HfLi3CuZn (R3m)
functional: PBEsol
volume per atom: 14.2 Å3/atom

BaCa2MgO (P4/mmm)
functional: OFR2
volume per atom: 27.0 Å3/atom

Ti4CSb2P (P-3m1)
functional: PBEsol
E_form: -0.82 eV atom⁻¹

Lu (P63/mmc), +3% biaxial strain in the (11-20) plane
functional: BLYP
remark: without LO-TO splitting
highest-frequency Γ mode without LO–TO splitting: 96 cm-1

Ag3Zn2Al (Cmmm)
functional: PBEsol+D3(BJ)
remark: doubtful: it includes the strain energy of another functional's geometry
E_form: -0.07 eV atom⁻¹

Ba2Mg2Bi2O (P6_3/mmc)
functional: PBEsol
electron effective mass: 0.25 m_0

Ga3Al2BN6 (P3m1)
functional: HISS
electron effective mass: 0.36 m_0

C15 TaCr2, +1% uniaxial strain along [111]
functional: PET-OMAD-S (machine-learned potential)
volume per atom: 13.5 Å3/atom
experimental value: unstrained TaCr2 (P63/mmc): volume = 14.11 Å³/atom (diffraction)

ZrFeRhGa (F-43m), at 3 GPa
functional: SCAN
computed Eg: 0.34 eV

ordered Mg0.6Zn0.2Cd0.2 (Cm)
functional: HSE06
density of states within about 0.4 eV of the Fermi energy: 0.281 states/eV per atom
Γ-point frequency of the computational cell's topmost phonon branch: 283.9 cm-1

CdZn3S2Se2 (P3m1)
functional: PBEsol
hole conductivity effective mass (directional harmonic mean): 0.288 m_0
Voigt–Reuss–Hill shear modulus: 25.81 GPa
E_Hill: 68.53 GPa
elastic stiffness constant C11: 101.5 GPa
elastic stiffness constant C12: 50.77 GPa

ZrTiNbAu (P4mm)
functional: r²SCAN
lowest zone-centre optic mode frequency (negative when imaginary): 103.5 cm-1